Simulation summary

Calculations on Rh3Zn [Imm2, no. 44] (biaxially strained by -0.75% in the (100) plane) with PBEsol yield an atomic volume of 13.3 Å³ per atom. With LDA, we obtain for BeZnO2 [I-42d, no. 122] an atomic volume of 8.6 Å³ per atom. With HSE06, we obtain for HgAlSbSe [R3m, no. 160] an atomic volume of 29.3 Å³ per atom. With r2SCAN-L, we obtain for 413 MAX phase Ti4AlN3 an atomic volume of 11.3 Å³ per atom. In experiments on it, the volume is 11.33 Å³/atom (diffraction). With MACE-MPA-0 (machine-learned potential), we obtain for NiAu8In5 [Amm2, no. 38] (remark: doubtful: it relaxed to a cell whose proportions differ from the given one's by over 8%) an atomic volume of 19.4 Å³ per atom. With PBEsol, we obtain for TaNbW2 [Fm-3m, no. 225] an atomic volume of 16.5 Å³ per atom. Calculations on LaAgBiF [P4/nmm] with HSE06 yield an atomic volume of 22.3 Å³ per atom. With r²SCAN, we obtain for Cs2K2Zn4Sb3P [Cm, no. 8] (+0.8% axial strain in the [001] direction) an atomic volume of 32.1 Å³ per atom. With optPBE-vdW, we obtain for Mg2CdZnO4 [P3m1, no. 156] an atomic volume of 13.4 Å³ per atom. Calculations on Zn4S3Te [R3m, no. 160] with PBEsol yield an atomic volume of 21.3 Å³ per atom. With PET-MAD-S 1.6 (machine-learned potential), we obtain for Cs2PoI6 [Fm-3m] (+4.5% biaxial strain in the (110) plane) an atomic volume of 50.7 Å³ per atom. Experiment gives unstrained Cs2PoI6 (Fm-3m) a volume of 45.52 Å³/atom (diffraction). With EAM (force field), we obtain for Fe3Ni2 [P4/mmm, no. 123] an atomic volume of 10.6 Å³ per atom.